Within HSE06@PBE, Cd₂ZnS₃ (cadmium zinc sulfide) [I-4m2, No. 119] (+3% biaxial strain parallel to (001)) is found to have a calculated smallest direct gap of 2.114 eV.
Within MS2, Bi₂TiWO₈ (bismuth titanium tungsten oxide) [C2, No. 5] is found to have a calculated smallest direct gap of 2.193 eV.
AlBN₂ [P3m1, No. 156] (-1% biaxial strain parallel to (0001)) was studied in GW (G₀W₀@PBE), where its calculated smallest direct gap equals 6.378 eV.
boron nitride [P-6m2, No. 187] was studied in GW (G₀W₀@PBEsol), where its calculated smallest direct gap equals 6.129 eV. When BN (hexagonal (layered), P63/mmc) is measured, the smallest direct gap is 6.42 eV (film, 300 K, photocurrent excitation spectroscopy).
GeSi₇ [Amm2, No. 38] (uniaxial [001] strain of +1%, laterally clamped) was studied in DFT-HSE06, where its calculated smallest direct gap equals 1.361 eV.
Within DFT-PBEsol, potassium telluride [Fm-3m, No. 225] is found to have a calculated smallest direct gap of 1.888 eV.
Pb₃Ti₂SnO₉ (lead titanium tin oxide) [P4mm, No. 99] (-2.4% biaxial strain parallel to (001)) was studied in DFT-r2SCAN, where its calculated smallest direct gap equals 3.036 eV.
Within GW (G₀W₀@PBE), BaTiO3 [Amm2] (+3% uniaxial strain along [010], other dimensions held) is found to have a calculated smallest direct gap of 4.764 eV. In the lab, unstrained BaTiO3 (P4mm) shows a smallest direct gap of 3.05 eV (298 K, optical absorption).
Within B3LYP, Al₅AsP₄ [R3m, No. 160] (at the lattice parameters of Ga₅P₄As) is found to have a calculated smallest direct gap of 3.571 eV.
Within HSE06@PBE, GeO₄Si [P2₁/c, No. 14] (+0.75% biaxial strain parallel to (001)) is found to have a calculated smallest direct gap of 4.980 eV.
Sc₅In₂N₇ (scandium indium nitride) [I4/mmm, No. 139] (+1% biaxial strain parallel to (110)) was studied in DFT-PBE, where its calculated smallest direct gap equals 0.261 eV.
Within SCAN, BInN₂ [R3, No. 146] (remark: doubtful: the gap is so narrow that the bands may be crossed or inverted) is found to have a calculated smallest direct gap of 0.361 eV.
cubic PTO [Pm-3m, No. 221] was studied in RPBE, where its calculated smallest direct gap equals 1.550 eV.
YScGa₂N₄ (yttrium scandium gallium nitride) [Cm, No. 8] was studied in HSEsol, where its calculated smallest direct gap equals 2.343 eV.
Within DFT-HSE06, Ba₂YGaS₅ (barium yttrium gallium sulfide) [Cmc2₁, No. 36] is found to have a calculated smallest direct gap of 2.687 eV.
Within DFT-PBE, lanthanum copper oxyselenide [P4/nmm, No. 129] (-1% biaxial strain parallel to (110)) is found to have a calculated smallest direct gap of 1.547 eV. In experiments on unstrained LaCuOSe (P4/nmm), the band gap is 2.82 eV.